At the PBE+D3(BJ) level, Au2H2PCl (No. 6) shows a formation energy of 0.08 eV per atom.
At the DFT-LDA level, GeSi7 (No. 25) (pressure: 4 GPa) shows a volume of 19.1 Å³ per atom.
At the HSE06@PBE level, a 2D sheet of MoW2Te6 shows an ionization energy of 4.84 eV.
According to DFT (PBEsol), PbSnS2 (No. 166) has a volume of 24.6 Å³ per atom.
According to r2SCAN meta-GGA, HgZn4Se4Te (No. 44) (+2.4% equibiaxial strain in (001), other strain components zero) has a hole mass (harmonic mean over directions) of 0.199 m_e.
At the r2SCAN meta-GGA level, Ba2ZrSnO6 (Fm-3m) shows a volume of 14.5 Å³ per atom.
At the PET-OMat-S (machine-learned potential) level, Sr2TiMnO6 (No. 123) (uniaxial strain ∥ [100]: -1%) (remark: not the ground state) shows an energy relative to the unstrained cell of 0.896 meV/atom and a uniaxial stress, positive in tension of -2.436 GPa.
At the r2SCAN meta-GGA level, Zr2Zn (No. 139) shows a density of states within about 0.2 eV of the Fermi level of 0.922 states/eV per atom and a mean Fermi velocity of 3.387 10⁵ m/s.
At the r2SCAN meta-GGA level, InGa2As2Sb (No. 119) shows a volume of 26.7 Å³ per atom.
According to DFT (PBE), WNbAlN3 (P-62m) has a density of 8.802 g/cm³, a mean distance to the nearest neighbour of 1.960 Å, a lattice constant a of 5.057 Å and a lattice constant c of 5.891 Å.
According to DFT (PBE), TiCoPtCu (No. 47) (at the lattice parameters of TiCoPtAl) (remark: doubtful) has a density of states within about 0.2 eV of the Fermi level of 0.230 states/eV per atom.
At the r2SCAN meta-GGA level, rutile GeO2 (P42/mnm) (+2.4% biaxial strain in the (001) plane, other dimensions held) shows a calculated band gap of 1.75 eV. As measured, unstrained GeO2 (rutile, P42/mnm) has a band gap of 4.6 eV (single crystal, spectroscopic ellipsometry).
According to DFT (PBEsol), half-Heusler TiPtGe (uniaxial strain ∥ [001]: +2.4%) (remark: without LO-TO splitting) has a highest zone-center phonon of 249 cm⁻¹.
At the DFT (PBEsol) level, In10SbP3As6 (No. 1) (+1.5% shear, axes [001] and [100]) shows an energy relative to the unstrained cell of 0.547 meV/atom and a shear stress of 0.449 GPa.
According to DFT (PBEsol), Fe4Co3Ni (No. 25) ((010) biaxial strain, ε = -2%) (remark: doubtful) has a longest distance from Ni to its first shell of neighbours of 2.462 Å and a strain normal to the (010) plane of -2.991 %.
At the SevenNet-l3i5 (machine-learned potential) level, PbTiS3 (No. 160) (remark: doubtful: it includes the strain energy of another functional's geometry) shows a formation energy of -0.82 eV per atom.
At the DFT (PBE) level, ReMoO6 (No. 123) (pressure: 7.5 GPa) shows a density of states within about 0.2 eV of the Fermi level of 0.155 states/eV per atom.
At the PBE+D3(BJ) level, GaAlN2 (No. 156) shows a calculated smallest direct gap of 2.450 eV.
According to GLLB-SC, InGa3N4 (No. 8) ((100) biaxial strain, ε = +1%) has an electron effective mass of 0.13 electron masses.
At the PET-OMAD-S (machine-learned potential) level, Al4As3Sb (No. 160) ((0001) biaxial strain, ε = -2%) shows a lowest optical phonon at the zone centre (negative if imaginary) of 46.18 cm⁻¹.
At the DFT (PBEsol) level, WReO6 (P4/mmm) shows a volume of 13.6 Å³ per atom.
According to PW91, Mg2CdCaO4 (No. 8) has an electron effective mass of 0.33 electron masses.
According to rVV10, PdCoAl4 (No. 166) (pressure: 10 GPa) has a calculated band gap of 0.00 eV.
At the MACE-MPA-0 (machine-learned potential) level, Dy3AlN (No. 221) shows a volume of 21.8 Å³ per atom.
According to PBE+D3(BJ), BiYO3 (No. 25) (at the lattice parameters of BiScO3) has a mean distance to the nearest neighbour of 2.205 Å and a mean distance from the Y site to its 6 nearest neighbours of 2.209 Å.
According to DFT (PBEsol), Na2Nb3S6Te (No. 189) has a density of 4.401 g/cm³, a mean distance to the nearest neighbour of 2.521 Å, a lattice constant a of 5.748 Å, a lattice constant c of 8.502 Å and a mean distance from the Na site to its 2 nearest neighbours of 2.704 Å.
At the DFT-LDA level, rutile hafnium oxide (No. 136) ((001) biaxial strain, ε = +3.6%) shows an energy relative to the unstrained cell of 36.89 meV/atom and a mean in-plane stress, positive in tension of 13.05 GPa.
According to DFT-LDA, MnPtSb (F-43m) has a volume of 18.7 Å³ per atom. In experiments on it, the volume is 19.96 Å³/atom (diffraction).
At the r2SCAN meta-GGA level, Nb3MoCo8 (P-4m2) (at 3 GPa) shows a density of states within about 0.4 eV of the Fermi level of 1.020 states/eV per atom, a spin polarisation near the Fermi level of -10.48 % and a largest spin moment on one atom of 1.694 μB.
At the DFT (PBE) level, SiTi (No. 225) ((001) biaxial strain, ε = -0.5%) shows a density of states at the Fermi level of 0.277 states/eV per atom, a mean Fermi velocity of 3.179 10⁵ m/s, an energy relative to the unstrained cell of 1.066 meV/atom and a mean in-plane stress, positive in tension of -1.473 GPa.
At the PBE+D4 level, Zn2SeS (P3m1) (P3m1 order with 12% unlike pairs) (remark: doubtful: it includes the strain energy of another functional's geometry) shows a formation energy of -0.82 eV per atom.
According to DFT (PBE), Pt2Co3AgAl6 (P-3m1) has a density of 8.593 g/cm³, a mean distance to the nearest neighbour of 2.572 Å, a lattice constant a of 4.231 Å, a lattice constant c of 10.43 Å and a mean distance from the Pt site to its 8 nearest neighbours of 2.588 Å.